Computed values

When the (11-20) surface of SnGeSeTe (space group R3m) (6.3 Å film) is calculated with DFT-LDA, the ionization potential is 4.76 eV.
When a sheet of BN (space group Fmm2) (3 layers) is calculated with HSE06@PBE, the ionization potential is 6.51 eV.
When the (11-20) facet of rhombohedral SnPbSTe (space group R3m, No. 160) (t_film = 11.0 Å) is calculated with GGA-PBE, the ionization potential is 4.44 eV.
We ran rVV10 on a free-standing 2D crystal of α-tin(II) sulfide (1 monolayer) and found that its ionization potential is 4.78 eV. Experimentally, SnS (Pnma) has an ionisation energy of 4.71 eV (single crystal, 300 K, XPS).
We ran HSE on the (0001) facet of beta-silicon nitride (space group P6_3/m, No. 176) (t_film = 7.3 Å) and found that its ionization potential is 6.62 eV.
When the (010) facet of orthorhombic MgHf2O5 (space group Cmcm, No. 63) (t_film = 10.4 Å) is calculated with HSE06@PBE, the ionization potential is 8.41 eV.
When the (0001) surface of InGaO3 (space group R-3) (19.1 Å film) is calculated with GGA-PBE, the ionization potential is 6.12 eV.
When the (010) facet of orthorhombic Ba3P4 (space group Fdd2, No. 43) (t_film = 4.6 Å) is calculated with GGA-PBE, the ionization potential is 2.76 eV.
We ran GGA-PBEsol on the (100) surface of rutile SnO2 (space group P42/mnm) (9.5 Å film) and found that its ionization potential is 8.08 eV. Experimentally, SnO2 (rutile, P42/mnm) has an ionisation energy of 8.5 eV.
We ran revPBE on the (100) facet of tetragonal SiHfO4 (space group P4/nbm, No. 125) (t_film = 10.1 Å) and found that its ionization potential is 7.29 eV.
We ran GGA-PBEsol on the (110) facet of anatase-type zirconium oxide (t_film = 7.1 Å) and found that its ionization potential is 5.90 eV.
When the (11-20) facet of trigonal MgCdSSe (space group P3m1, No. 156) (t_film = 10.4 Å) is calculated with r²SCAN, the ionization potential is 6.17 eV.